Calculated properties

Experimentally, ZnTe (F-43m) has a highest zone-centre phonon of 177 cm⁻¹ (zinc blende, single crystal, 300 K, off-resonance Raman). At the bond-order (force field) level, sphalerite zinc telluride (remark: without LO-TO splitting) shows a top optical phonon of 241 cm-1.

At the DFT-PBEsol level, Gd2SeS (space group R-3m) shows an energy of formation of -2.1 eV/atom.

According to DFT-PBEsol, Ba4Sb3 (space group I-43d) (remark: doubtful) has a density of states within about 0.4 eV of the Fermi level of 0.628 states/eV per atom.

According to DFT-PBEsol, Mn2Co2N (space group P4/mmm) ((110) plane strained biaxially by +2%, remaining dimensions unchanged) has a mean distance to the nearest neighbour of 2.022 Å, a shortest distance from Co to its first shell of neighbours of 1.866 Å and a longest distance from Co to its first shell of neighbours of 2.679 Å.

According to MACE-MPA-0 (machine-learned potential), a two-dimensional (2D) nanosheet of germanium monosulfide (GeS) (in the GeSe lattice) (remark: doubtful: it relaxed to a cell whose proportions differ from the given one's by over 8%; without LO-TO splitting) has a top optical phonon of 310 cm-1.

At the DFT (LDA) level, Mg2GePBr3 (space group P4/mmm) shows a density of 4.183 g/cm³, a mean distance to the nearest neighbour of 2.671 Å, a lattice constant a of 5.402 Å, a lattice constant c of 5.332 Å and a mean distance from the Ge site to its 6 nearest neighbours of 2.689 Å.

At the rev-vdW-DF2 level, SiH (space group P-3m1) ((0001) plane strained biaxially by -2%) shows a lowest optical phonon at the zone centre (negative if imaginary) of 398.5 cm⁻¹.

At the DFT (r2SCAN) level, TaW2Mo2 (space group C2/m) ((001) plane strained biaxially by -0.8%) shows a longest distance from Mo to its first shell of neighbours of 2.793 Å and a strain normal to the (001) plane of 0.798 %.

When unstrained CaCd2P2 (P-3m1) is measured, the band gap is 1.58 eV (powder, photoluminescence). According to DFT-PBEsol, CaCd2P2 (space group P-3m1) ((0001) plane strained biaxially by +1%) has a theoretical band gap of 0.9 eV.

At the PET-MAD-S 1.6 (machine-learned potential) level, In2GaAl3P6 (space group Cm) shows a shear modulus (Hill average) of 41.49 GPa and a Young's modulus (Hill average) of 105.2 GPa.

At the DFT-PBEsol level, PbSnSeTe (space group R3m) ((0001) plane strained biaxially by -2.4%) shows an energy relative to the unstrained cell of 7.902 meV/atom and a mean in-plane stress, positive in tension of -1.796 GPa.

At the DFT-PBEsol level, BiMn2SbO6 (space group R3) (ferromagnetic configuration) shows a net moment of 0.8 μB/atom.

According to r2SCAN+rVV10, HfTi2NbSi8 (space group Amm2) (+3% biaxial strain in the (001) plane) has a density of states within about 0.4 eV of the Fermi level of 0.325 states/eV per atom.

According to PET-OMat-S (machine-learned potential), MgSnO2 (space group Imma) has a volume of 17 Å³/atom.

At the optB88-vdW level, niobium oxyphosphate (NbPO5) (space group Cc) (in the NbSbO5 lattice) shows a theoretical smallest direct gap of 2.679 eV.

At the PW91 level, HfTiV2O8 (space group Imm2) shows a density of states within about 0.4 eV of the Fermi level of 0.345 states/eV per atom, a spin polarisation near the Fermi level of 80.20 % and a largest spin moment on one atom of 0.983 μB.

According to optB88-vdW, ZrSeTe (space group P3m1) has a density of states within about 0.2 eV of the Fermi level of 0.169 states/eV per atom and a mean Fermi velocity of 3.441 10⁵ m/s.

According to revTPSS, MnFePtNi (space group P4mm) ((110) plane strained biaxially by -2.4%) has a net moment of 1.9 μB/atom.

According to SCAN, C14 Be2V (space group P63/mmc) (remark: doubtful) has a density of states within about 0.4 eV of the Fermi level of 0.623 states/eV per atom.

According to PBE+D3(BJ), hcp Mg (space group P63/mmc) (+3% biaxial strain in the (10-10) plane) has a lowest optical phonon at the zone centre (negative if imaginary) of 116.6 cm⁻¹.

According to DFT (r2SCAN), dinickel silicide (Ni2Si) (space group Fm-3m) has a density of states within about 0.2 eV of the Fermi level of 0.673 states/eV per atom and a mean Fermi velocity of 4.465 10⁵ m/s.

According to MACE-MPA-0 (machine-learned potential), Y2CuO4 (space group I4/mmm) has a volume of 13 Å³/atom.

Experimentally, unstrained MoP (P-6m2) has a volume of 14.35 Å³/atom (diffraction). At the revPBE level, MoP (space group P-6m2) (-1% biaxial strain in the (0001) plane) shows a volume of 15 Å³/atom.

At the DFT-PBE level, BaSrZr2O6 (space group P4/mmm) (4 GPa) shows a volume of 15 Å³/atom.

According to GW (G0W0@PBE), ScCu2InO4 (space group P-3m1) has a theoretical smallest direct gap of 2.234 eV.

At the Stillinger-Weber (force field) level, Cd3STe2 (space group Cm) ((001) plane strained biaxially by +2.4%) shows a volume of 32 Å³/atom.

According to DFT-PBEsol, Sr2Ca2As2O (space group Imm2) (in the Sr2Ca2Sb2O lattice) has a mean distance to the nearest neighbour of 2.705 Å and a mean distance from the As site to its 9 nearest neighbours of 3.354 Å.

According to PET-MAD-S 1.6+D3(BJ) (machine-learned potential), Al5Sb4As (space group I-4) has an elastic constant C44 of 40.08 GPa, a Poisson's ratio (Hill average) of 0.269, a Vickers hardness (empirical estimate) of 4.555 GPa, a longitudinal speed of sound in a polycrystal of 4.776 km/s, a transverse speed of sound in a polycrystal of 2.685 km/s and an elastic Debye temperature of 294.1 K.

According to GLLB-SC, Mg3Pb3S4Se2 (space group Cm) has a theoretical band gap of 1.8 eV.

At the DFT-PBEsol level, NaCdSb (space group Pnma) ((001) plane strained biaxially by +1.6%) shows a volume of 27 Å³/atom.

According to DFT-PBE, SnSi7C8 (space group P3m1) has a hole mass (harmonic mean over directions) of 0.600 m_e.

At the DFT-PBE level, a two-dimensional (2D) nanosheet of molybdenum diselenide (MoSe2) (-1.2% in-plane uniaxial strain perpendicular to the shortest lattice vector) shows an electron affinity of 3.8 eV.